- W3MoO12 [P4mm]: DFT-PBEsol lattice constant a 5.298 Å, lattice constant c 7.925 Å, density 6.266 g/cm³, mean distance to the nearest neighbour 1.813 Å, mean distance from W to its 5 nearest neighbours 1.865 Å
- TiSnS<sub>3</sub>Se [P3m1], neutral tin antisite on the titanium site, 24 atoms/cell: r2SCAN+D3(BJ) mean outward shift of the defect site's first shell of neighbours 0.095 Å, largest shift of a host atom 0.096 Å
- GaIn<sub>3</sub>Sb<sub>2</sub>As<sub>2</sub> [Pmm2]: DFT-PBE (remark: doubtful: it includes the strain energy of another functional's geometry) energy of mixing from GaIn3As4 and GaIn3Sb4 in the Pmm2 structure 21.08 meV/atom
- 1T-PtSSe: DFT (LDA) (remark: doubtful) density of states within about 0.2 eV of the Fermi level 0.170 states/eV per atom
- Si<sub>5</sub>C(100) slab [Imm2], thickness t = 3.5 Å: DFT-PBE calculated band gap 0.87 eV
- InGaScN<sub>3</sub> [P2<sub>1</sub>]: PET-OMat-S+D3(BJ) (machine-learned potential) energy of formation -0.79 eV per atom
- Mg3HgZn4S8 [R3m]: DFT-r2SCAN energy of formation -1.11 eV per atom
- jacobsite (Fe<sub>2</sub>MnO<sub>4</sub>): DFT-r2SCAN (remark: not the ground state) net moment 2.02 μB per atom [experiment: saturation moment per atom 0.714 μB (spinel)]
- CsNaK2Cl4 [Amm2]: rSCAN (remark: doubtful: it includes the strain energy of another functional's geometry) energy of mixing from CsKCl2 and NaKCl2 in the Cmcm structure 40.50 meV/atom
- LaPd2Sb2 [P4/nmm], (100) surface, 4.6 Å film: DFT-PBEsol density of states within about 0.2 eV of the Fermi level 0.560 states/eV per atom
- hexagonal lanthanum sesquioxide, fluorine incorporated on the oxygen sublattice (6-fold site), (0001)-oriented, in-plane biaxial strain of +1%, 1 of 18 sites doped: DFT-PBE lattice constant a 3.977 Å, lattice constant c 6.115 Å, mean distance from the doped site to its 6 nearest neighbours 2.851 Å, change in volume per atom 0.117 %
- SiS2-type beryllium diiodide: PBE+D3(BJ) highest zone-centre vibration of the computed cell 494.8 cm⁻¹
- Hf<sub>2</sub>ZrS<sub>3</sub>Se<sub>3</sub> [P3m1], chlorine incorporated on the sulfur sublattice (site 3 of 3), site fraction 1/12: rev-vdW-DF2 substitution energy 0.01 eV
- γ-InSe [R3m], sheet, 1 layer: PBE+D3(BJ) energy of formation -0.41 eV per atom
- Ge<sub>2</sub>N<sub>2</sub>O(110) slab [Imm2], thickness t = 8.8 Å: DFT-PBE ionization potential 6.82 eV
- antifluorite dipotassium monosulfide(111) slab, thickness t = 17.0 Å: MACE-MPA-0 (machine-learned potential) surface energy 0.19 J/m²
- KCaCO<sub>3</sub>F, (11-20) slab, thickness ≈ 8 Å, Se substituted for the outermost O: PBE+D4 ionization potential 5.05 eV
- monoclinic aluminum orthoniobate(100) slab, thickness t = 11.6 Å: HSE06@PBE electron affinity 3.55 eV
- CoNiCu<sub>2</sub> [Cm]: DFT (LDA) density of states within about 0.4 eV of the Fermi level 1.049 states/eV per atom, spin polarisation near the Fermi level -60.35 %, largest spin moment on one atom 1.625 μB
- indium monoiodide(001) slab [Cmcm], thickness t = 4.7 Å: DFT (LDA) calculated band gap 2.02 eV
- scandium monosulphide [Immm], zirconium incorporated on the scandium sublattice, 25% Zr-doped, under -0.75% (110) epitaxial strain: DFT-r2SCAN density of states within about 0.4 eV of the Fermi level 0.531 states/eV per atom
- AlInBAs3 [#156]: DFT-PBE lattice constant a 3.938 Å, lattice constant c 9.900 Å
- gamma-GaSe [R3m], neutral Se vacancy (site 2 of 2), 52-atom cell: PBE0 calculated widest gap near the Fermi level 1.690 eV, calculated gap between filled and empty levels 1.690 eV [experiment: undoped GaSe (R3m): band gap 2.1 eV (Photoluminescence)]
- ScVAl<sub>2</sub> [Pmmm]: DFT-PBEsol volume 16.1 Å³ per atom
- zinc-blende aluminum monophosphide(110) slab [F-43m], thickness t = 3.8 Å: DFT (LDA) electron affinity 4.01 eV
- Hf<sub>5</sub>ZrCN<sub>5</sub> [Cm]: DFT-PBEsol volume 11.6 Å³ per atom
- NaFeO2 [R-3m], (11-20) surface, 4.3 Å film: RPBE (remark: doubtful: it includes the strain energy of another functional's geometry) surface energy 0.41 J/m²
- GeSSe, chlorine incorporated on the sulfur sublattice in a sheet, site fraction 1/12: DFT-PBEsol (remark: doubtful) substitution energy -1.14 eV
- Zr<sub>3</sub>Si<sub>3</sub>N<sub>8</sub> [R3]: PET-OMat-S (machine-learned potential) energy of formation -1.16 eV per atom
- MoTi(110) slab [Pm-3m], thickness t = 4.4 Å: DFT-PBEsol surface energy 2.40 J/m²
- HfRe2 [P63/mmc], (10-10) surface, 4.5 Å film: DFT-PBEsol mean distance to the nearest neighbour 2.612 Å, distance between the film's outermost nuclei 2.872 Å, shortest distance between two atoms 2.352 Å
- InGaS<sub>3</sub> [R3c]: DFT-r2SCAN bulk modulus 87 GPa